TiZrN2 [P4/mmm, #123] ((100) biaxial strain, ε = +2.25%) was studied in PBE, where its atomic volume equals 11.4 Å^3/atom.

AuLiSb [P4_2/mmc, #131] was studied in r2SCAN, where its atomic volume equals 22.3 Å^3/atom.

Within AM05, TiWN [Cm] (-0.75% biaxial strain in the (001) plane) is found to have an atomic volume of 11.8 Å^3/atom.

Within PBE, nickel monoaluminide (NiAl) [R-3m, #166] ((0001) biaxial strain, ε = +3%) is found to have an atomic volume of 13.2 Å^3/atom. As measured, unstrained NiAl (Pm-3m) has a volume of 11.96 Å³/atom (diffraction).

Within PBEsol, SnGeSi2O8 [P321, #150] (P321 ordering, 0% unlike pairs) is found to have an atomic volume of 18.2 Å^3/atom.

antifluorite lithium sulphide ((001) biaxial strain, ε = +2%) was studied in AM05, where its atomic volume equals 15.9 Å^3/atom. In experiments on unstrained Li2S (Fm-3m), the volume is 15.62 Å³/atom (diffraction).

Within LAK, WTa2HfC4 [R3m, #160] is found to have an atomic volume of 11.4 Å^3/atom.

Within PBEsol, CuAgBr2 [R3m] is found to have an atomic volume of 25.1 Å^3/atom.

NiCo3Si8 [C2/m, #12] (uniaxial [001] strain of -1.2%) was studied in PET-MAD-S 1.6 (machine-learned potential), where its atomic volume equals 12.5 Å^3/atom.

ε-InSe [P-6m2] was studied in r²SCAN+D4, where its atomic volume equals 29.8 Å^3/atom.

Within MACE-MPA-0 (machine-learned potential), AlIn3O6 [R-3, #148] (R3 ordering, 12% unlike pairs) is found to have an atomic volume of 12.1 Å^3/atom.

Within PBEsol, AlIn2Lu [P4/mmm, #123] is found to have an atomic volume of 21.4 Å^3/atom.

B2NP [P-3m1, #164] was studied in LDA, where its atomic volume equals 7.5 Å^3/atom.

AlGaPAs [Pmc21] (at 0.5 GPa) was studied in PBEsol, where its atomic volume equals 21.4 Å^3/atom.

Ti2HfBa3O9 [P4/mmm, #123] (at p = 9 GPa) was studied in PBEsol, where its atomic volume equals 12.6 Å^3/atom.

NiCo2Pt [P3m1, #156] (uniaxial [1-100] strain of -0.8%) was studied in PBEsol, where its atomic volume equals 11.8 Å^3/atom.

Pb4TeSeS2 [Fmm2] was studied in PBEsol, where its atomic volume equals 30.6 Å^3/atom.

Within LDA, VGeSi [F222, #22] ((010) biaxial strain, ε = +1.6%) is found to have an atomic volume of 13.5 Å^3/atom.

MoWS2Se2 [P3m1, #156] was studied in PBE+D3(BJ), where its atomic volume equals 18.5 Å^3/atom.

Within PET-OMat-S (machine-learned potential), TiMoAl [P3m1] is found to have an atomic volume of 16.2 Å^3/atom.

Within rigid-ion Morse (force field), SnSi3O8 [P3, #143] is found to have an atomic volume of 18.5 Å^3/atom.

Within CHGNet 0.3.0 (machine-learned potential), Co2CdO3 [P3m1, #156] (at p = 16 GPa) is found to have an atomic volume of 12.1 Å^3/atom.

Within PET-OMat-S (machine-learned potential), lutetium orthoniobate (LuNbO4) [P-4m2, #115] (at p = 10 GPa) is found to have an atomic volume of 10.8 Å^3/atom.

MoFe2 [P6_3/mmc, #194] ((10-10) biaxial strain, ε = +3%) was studied in PET-OMat-S (machine-learned potential), where its atomic volume equals 12.6 Å^3/atom.